chalcopyrite AgAlS2, under biaxial strain of +2% in the (100) plane by PBEsol+D3 => theoretical minimum direct energy gap 2.039 eV; vs lab value: AgAlS2 (I-42d): band gap = 3.19 eV (the energy of the direct band-edge exciton, at 300 K, by thermoreflectance spectroscopy, on a single crystal)
AgNCO in P21/m, at 4.5 GPa by HSE06+D3 => theoretical minimum direct energy gap 4.647 eV